{"compound": "L10 NiPt", "system": "biaxially strained by -1.2% in the (100) plane", "method": "EAM (force field)", "volume [Å³ per atom]": 12.5}
{"compound": "Ca2CdPBi", "space_group": "Cmc21", "system": "-1.5% uniaxial strain along [100]", "method": "r²SCAN", "volume [Å³ per atom]": 27.0}
{"compound": "MgCd3S2Se2", "space_group": "R3m", "method": "GGA-PBEsol", "volume [Å³ per atom]": 20.5}
{"compound": "87R-CSi", "method": "PET-OMat-S+D3(BJ) (machine-learned potential)", "volume [Å³ per atom]": 10.3, "experiment": "volume 10.35 Å³/atom (diffraction)"}
{"compound": "Sc2AuTl", "space_group": "P4/mmm", "method": "mBEEF", "volume [Å³ per atom]": 21.3}
{"compound": "CuO6V2", "space_group": "No. 2", "method": "GGA-PBEsol", "remark": "doubtful: the cell's symmetry or starting geometry may have kept it from a lower structure", "volume [Å³ per atom]": 12.6}
{"compound": "AlBPSb", "space_group": "No. 115", "method": "GGA-PBEsol", "volume [Å³ per atom]": 19.0}
{"compound": "GeSiTa", "space_group": "No. 151", "method": "r2SCAN+SOC", "volume [Å³ per atom]": 15.2}
{"compound": "UCo4Sn", "space_group": "F-43m", "system": "+1.5% uniaxial strain along [111]", "method": "GGA-PBEsol", "volume [Å³ per atom]": 13.5}
{"compound": "pyrochlore Bi2O7Sn2", "system": "biaxially strained by -2% in the (110) plane", "method": "r²SCAN", "volume [Å³ per atom]": 13.4}
{"compound": "AsS2SeTl3", "space_group": "No. 8", "method": "optB88-vdW", "volume [Å³ per atom]": 28.7}
{"compound": "C4Cl6Ge2O4Ru", "space_group": "No. 14", "system": "at 2 gigapascals", "method": "r2SCAN+D3(BJ)", "volume [Å³ per atom]": 19.1, "experiment": "C4Cl6Ge2O4Ru (P21/c) at ambient pressure: volume 22.58 Å³/atom (diffraction)"}
{"compound": "GeInTe3", "space_group": "No. 162", "system": "biaxially strained by +0.5% in the (0001) plane", "method": "r2SCAN+rVV10", "volume [Å³ per atom]": 32.2}
{"compound": "CuSiY", "space_group": "No. 129", "method": "TM", "volume [Å³ per atom]": 17.9, "experiment": "CuSiY (P63/mmc): volume 18.49 Å³/atom (diffraction)"}
{"compound": "Ba6Bi3N2", "space_group": "No. 139", "system": "-2% strain applied along the [110] axis", "method": "r²SCAN", "volume [Å³ per atom]": 37.4}
{"compound": "CoNi3S2Se2", "space_group": "No. 35", "method": "SevenNet-l3i5 (machine-learned potential)", "volume [Å³ per atom]": 17.8}
{"compound": "MoNb2P5Ta2", "space_group": "No. 187", "method": "PET-OMat-S (machine-learned potential)", "volume [Å³ per atom]": 15.7}
{"compound": "CuIrZn6", "space_group": "No. 25", "method": "MACE-MPA-0 (machine-learned potential)", "volume [Å³ per atom]": 13.9}
{"compound": "ReS4Se2W2", "space_group": "No. 8", "system": "at 1 gigapascals", "method": "vdW-DF2", "volume [Å³ per atom]": 20.9}
{"compound": "CoFe3MnPd", "space_group": "No. 156", "system": "at 20 gigapascals", "method": "GGA-PBEsol", "volume [Å³ per atom]": 10.7}
{"compound": "PtS", "space_group": "No. 225", "method": "GFN1-xTB (tight binding)", "volume [Å³ per atom]": 17.0, "experiment": "PtS (P42/mmc): volume 18.36 Å³/atom (diffraction)"}
{"compound": "SSiU", "space_group": "No. 129", "system": "biaxially strained by +0.8% in the (001) plane", "method": "TM", "volume [Å³ per atom]": 18.4, "experiment": "unstrained SSiU (P4/nmm): volume 19.59 Å³/atom (diffraction)"}
{"compound": "Ag2HgSe3SnTe", "space_group": "No. 8", "method": "HSE12", "volume [Å³ per atom]": 29.5}
{"compound": "CoGa2Hf6", "space_group": "No. 189", "method": "GGA-PBEsol", "volume [Å³ per atom]": 18.5}
{"compound": "orthorhombic perovskite GeMgO3", "method": "MACE-MPA-0+D3(BJ) (machine-learned potential)", "volume [Å³ per atom]": 9.3, "experiment": "GeMgO3 (C2/c): volume 10.88 Å³/atom (293 K, diffraction)"}
{"compound": "GeBr3", "space_group": "R-3", "method": "rev-vdW-DF2", "volume [Å³ per atom]": 35.0}
{"compound": "MoN6TaW4", "space_group": "No. 187", "method": "GGA-PBEsol", "volume [Å³ per atom]": 10.2}
{"compound": "KNa2VSe4", "space_group": "I-42m", "method": "HSE", "volume [Å³ per atom]": 29.9}
{"compound": "Y2MnPt3Si4", "space_group": "P-4m2", "method": "DFT-LDA", "volume [Å³ per atom]": 16.0}
{"compound": "Ag3AuSb4Te4", "space_group": "P-1", "system": "P-1 order with 50% unlike pairs", "method": "PET-OMat-S (machine-learned potential)", "volume [Å³ per atom]": 29.3}
{"compound": "Pb3SnSe3Te", "space_group": "Amm2", "system": "-3% biaxial strain in the (001) plane", "method": "r²SCAN", "volume [Å³ per atom]": 29.1}
{"compound": "Ca2HgI2O2", "space_group": "No. 12", "method": "LAK", "volume [Å³ per atom]": 25.8}